PET-OMat-S (machine-learned potential) predicts that Ti₂PtNi (space group P2₁/m) has a volume of 14.6 Å³ per atom.
GGA-PBEsol gives La₂NiPtO₆ (space group P2₁/c) (no spin) a volume of 12.1 Å³ per atom.
r²SCAN gives K₉NTe₃ (space group Pm3̄m) a volume of 36.9 Å³ per atom.
PET-OMat-S (machine-learned potential) gives CoCuAl₃ (space group I4mm) (remark: doubtful: it relaxed to a cell whose proportions differ from the given one's by over 8%) a volume of 13.2 Å³ per atom.
MACE-MPA-0 (machine-learned potential) predicts that Ta₅Ru (space group C2/m) (-0.5% biaxial strain in the (001) plane) has a volume of 17.3 Å³ per atom.
r²SCAN gives RuNiPtTi (space group F4̄3m) (remark: doubtful) a volume of 14.0 Å³ per atom.
rev-vdW-DF2 gives Ga₂Te₅ (space group Cmc2₁) (-0.8% uniaxial strain along [100]) a volume of 31.9 Å³ per atom.
HSE predicts that K₂BaIrO₄ (space group I4̄m2) (-1% biaxial strain in the (001) plane) has a volume of 17.5 Å³ per atom.
GGA-PBEsol gives Mg₂CdHg₂Te₅ (space group C222) a volume of 34.0 Å³ per atom.
PET-OMat-S (machine-learned potential) predicts that Mn₃Cr₅Fe₃Si₅ (space group R3m) has a volume of 11.4 Å³ per atom.
rev-vdW-DF2 predicts that ZrTiTe₄ (space group Cmc2₁) (at 1.5 GPa) has a volume of 26.9 Å³ per atom.
SevenNet-0 (machine-learned potential) predicts that Hf₃ZrO₈ (space group Cmmm) has a volume of 11.0 Å³ per atom.
GGA-PBEsol predicts that BaInP (space group P6₃/mmc) has a volume of 28.5 Å³ per atom.
r²SCAN predicts that Sn₆SiGe₃ (space group Imm2) (at 2 GPa) has a volume of 28.7 Å³ per atom.
GGA-PBEsol gives In2Al3NP4 (space group R3m) a volume of 20.2 Å³ per atom.
GGA-PBEsol gives In5GaSb5As (space group P3m1) a volume of 32.6 Å³ per atom.
GGA-PBEsol gives TiGe₂ (space group P6₂22) a volume of 15.5 Å³ per atom. In experiments on TiGe2 (Fddd), the volume is 15.97 Å³/atom (diffraction).
HSE predicts that TaRhNi4 (space group F-43m) (+1% biaxial strain in the (111) plane) has a volume of 12.0 Å³ per atom.
r2SCAN+D3(BJ) predicts that C₁₄H₁₀Br₄FeS₉ (space group P1̄) (at 4 GPa) has a volume of 13.2 Å³ per atom. Experimentally, C14H10Br4FeS9 (P-1) at ambient pressure has a volume of 16.32 Å³/atom (296 K, diffraction).
MACE-MPA-0 (machine-learned potential) predicts that Nb₂MoNi (space group P4/mmm) has a volume of 15.7 Å³ per atom.
r²SCAN gives HfCr₂N (space group Cmmm) a volume of 12.2 Å³ per atom.
r2SCAN+D3(BJ) predicts that Hf₂Zr₂S₇Se (space group P3m1) (+1% uniaxial strain along [0001]) has a volume of 23.0 Å³ per atom.
GGA-PBEsol predicts that TaTi3C2Ge2 (space group Pmm2) (-0.8% uniaxial strain along [001]) has a volume of 13.9 Å³ per atom.
TM gives ZrRuSi (space group P6̄2m) (+4.5% uniaxial strain along [11-20]) a volume of 16.0 Å³ per atom. Experimentally, unstrained ZrRuSi (P-62m) has a volume of 15.78 Å³/atom (diffraction).